DFT results

Cu₂CaS₂ (space group P3̄m1)
functional: hybrid DFT (HSE06)
density: 4.396 g/cm³
mean distance to the nearest neighbour: 2.484 Å
lattice constant a: 3.934 Å
lattice constant c: 6.520 Å
mean distance from the Ca site to its 6 nearest neighbours: 2.817 Å
lab value: a = 3.94, c = 6.523 Å (single crystal, single-crystal X-ray diffraction)

LiNbO3-type PbNiO₃
functional: DFT (r2SCAN)
remark: doubtful: the cells may be in different spin or electronic states, so their differences needn't come from the stated change
density: 9.505 g/cm³
mean distance to the nearest neighbour: 2.011 Å
lattice constant a: 5.397 Å
lattice constant c: 13.04 Å
mean distance from the Pb site to its 6 nearest neighbours: 2.403 Å
lab value: a = 5.363, c = 14.09 Å